Calculated properties

At the r2SCAN meta-GGA level, monoclinic OsFeO$_{4}$ in C2/m shows a site magnetic moment (max.) of 3.66 μ_B, a magnetization of 0.00 T and an energy change from FM to the most stable non-FM ordering of -11.6 meV per magnetic atom.

According to r2SCAN meta-GGA, orthorhombic MnSi$_{2}$ in Cmce has a site magnetic moment (max.) of 1.60 μ_B, a magnetization of 0.01 T, a magnitude of the spin polarization at the Fermi level of 4 % and an energy change from FM to the most stable non-FM ordering of -63 meV per magnetic atom.

At the r2SCAN+U+rVV10 level, monoclinic Cu$_{15}$O$_{8}$ in C2/m (remark: the magnetic order is undecided) shows a site magnetic moment (max.) of 0.09 μ_B, a magnetization of 0.03 T and a magnitude of the spin polarization at the Fermi level of 64 %.

According to r2SCAN+rVV10, hexagonal Y$_{2}$CsTe$_{3}$ in P-6m2 (remark: the magnetic order is undecided) has a site magnetic moment (max.) of 0.06 μ_B, a magnetization of 0.02 T, a magnitude of the spin polarization at the Fermi level of 21 % and an energy change from FM to the most stable non-FM ordering of 2 meV per magnetic atom.

According to HSE06 hybrid DFT, triclinic AlGaYGdO$_{6}$ in P-1 (remark: the magnetic order is undecided) has a site magnetic moment (max.) of 6.87 μ_B, a magnetization of 0.00 T and an energy change from FM to the most stable non-FM ordering of -1 meV per magnetic atom.

According to r2SCAN+rVV10, RbGdIn7Ga3Te12 in C2 (remark: the magnetic order is undecided) has a site magnetic moment (max.) of 7.04 μ_B, a magnetization of 0.11 T and an energy change from FM to the most stable non-FM ordering of -1 meV per magnetic atom.

At the r2SCAN meta-GGA level, cubic Co$_{4}$Ni$_{3}$GdO$_{12}$ in Im-3 (remark: the magnetic order is undecided) shows a site magnetic moment (max.) of 6.91 μ_B, a magnetization of 0.39 T and an energy change from FM to the most stable non-FM ordering of -4 meV per magnetic atom.

At the HSE06 hybrid DFT level, rhombohedral FeAcO$_{3}$ in R-3c shows a site magnetic moment (max.) of 3.96 μ_B, a magnetization of 0.00 T and an energy change from FM to the most stable non-FM ordering of -243 meV per magnetic atom.

At the r2SCAN meta-GGA level, cubic FeOs$_{2}$Sb in Fm-3m shows a site magnetic moment (max.) of 3.39 μ_B, a magnetization of 0.86 T, a magnitude of the spin polarization at the Fermi level of 64 % and an energy change from FM to the most stable non-FM ordering of 32 meV per magnetic atom.

At the HSE06 hybrid DFT level, monoclinic V$_{2}$CuO$_{6}$ in P2$_{1}$/c (remark: the magnetic order is undecided) shows a site magnetic moment (max.) of 0.77 μ_B, a magnetization of 0.10 T and an energy change from FM to the most stable non-FM ordering of 0.0 meV per magnetic atom. In the lab, V2CuO6 (triclinic, P-1) shows an ordered moment of 0.7 μB (for Cu, 0 K, powder neutron diffraction with NMR extrapolation).

At the r2SCAN meta-GGA level, Fe14Pd44BeB in Pm shows a site magnetic moment (max.) of 3.57 μ_B, a magnetization of 0.83 T, a magnitude of the spin polarization at the Fermi level of 36 % and an energy change from FM to the most stable non-FM ordering of 16 meV per magnetic atom.

According to r2SCAN+U+rVV10, trigonal Ni$_{4}$Li$_{2}$O$_{5}$ in P-3m1 has a site magnetic moment (max.) of 1.67 μ_B, a magnetization of 0.00 T and an energy change from FM to the most stable non-FM ordering of -94 meV per magnetic atom.

According to r2SCAN+rVV10, rhombohedral AuCs$_{2}$ in R-3m (remark: the magnetic order is undecided) has a site magnetic moment (max.) of 0.02 μ_B, a magnetization of 0.02 T and a magnitude of the spin polarization at the Fermi level of 17 %.

At the r2SCAN meta-GGA level, Sc2Zr10Ga4C7Br in R3m (remark: the magnetic order is undecided) shows a site magnetic moment (max.) of 0.49 μ_B, a magnetization of 0.03 T, a magnitude of the spin polarization at the Fermi level of 6 % and an energy change from FM to the most stable non-FM ordering of 0.0 meV per magnetic atom.

According to r2SCAN+rVV10, rhombohedral Ga$_{4}$CuCo$_{3}$ in R3 has a site magnetic moment (max.) of 0.95 μ_B, a magnetization of 0.29 T, a magnitude of the spin polarization at the Fermi level of 45 % and an energy change from FM to the most stable non-FM ordering of 11 meV per magnetic atom.

According to r2SCAN+U, tetragonal Cr$_{5}$CoCa$_{6}$O$_{24}$ in I-4m2 (remark: the magnetic order is undecided) has a site magnetic moment (max.) of 0.44 μ_B, a magnetization of 0.02 T and an energy change from FM to the most stable non-FM ordering of 0.0 meV per magnetic atom.

According to r2SCAN meta-GGA, Mn3GaC2 in P63/mmc has a site magnetic moment (max.) of 2.47 μ_B, a magnetization of 0.00 T, a magnitude of the spin polarization at the Fermi level of 0.00 % and an energy change from FM to the most stable non-FM ordering of -32 meV per magnetic atom.

According to r2SCAN meta-GGA, trigonal W$_{8}$CuN$_{12}$ in P312 (remark: the magnetic order is undecided) has a site magnetic moment (max.) of 0.45 μ_B, a magnetization of 0.05 T and a magnitude of the spin polarization at the Fermi level of 34 %.

At the r2SCAN meta-GGA level, Mn8Co15AuSn8 in F-43m shows a site magnetic moment (max.) of 3.47 μ_B, a magnetization of 1.15 T, a magnitude of the spin polarization at the Fermi level of 40 % and an energy change from FM to the most stable non-FM ordering of 96 meV per magnetic atom.

At the r2SCAN meta-GGA level, Ti8O15 in C2/m shows a site magnetic moment (max.) of 0.45 μ_B, a magnetization of 0.02 T, a magnitude of the spin polarization at the Fermi level of 61 % and an energy change from FM to the most stable non-FM ordering of -20 meV per magnetic atom.

According to r2SCAN meta-GGA, rhombohedral CrSc$_{3}$O$_{6}$ in R-3 (remark: the magnetic order is undecided) has a site magnetic moment (max.) of 2.43 μ_B, a magnetization of 0.00 T and an energy change from FM to the most stable non-FM ordering of -1 meV per magnetic atom.

At the r2SCAN meta-GGA level, triclinic RuSn$_{2}$CaBa$_{3}$O$_{10}$ in P-1 (remark: the magnetic order is undecided) shows a site magnetic moment (max.) of 1.19 μ_B, a magnetization of 0.10 T and a magnitude of the spin polarization at the Fermi level of 87 %.

At the r2SCAN+U level, orthorhombic FeNdBaO$_{4}$ in Pnma (remark: 4f moments left out) shows a site magnetic moment (max.) of 3.74 μ_B, a magnetization of 0.00 T and an energy change from FM to the most stable non-FM ordering of -69 meV per magnetic atom.

According to r2SCAN meta-GGA, GdPaO4 in R-3m has a site magnetic moment (max.) of 6.89 μ_B, a magnetization of 0.00 T and an energy change from FM to the most stable non-FM ordering of -1 meV per magnetic atom.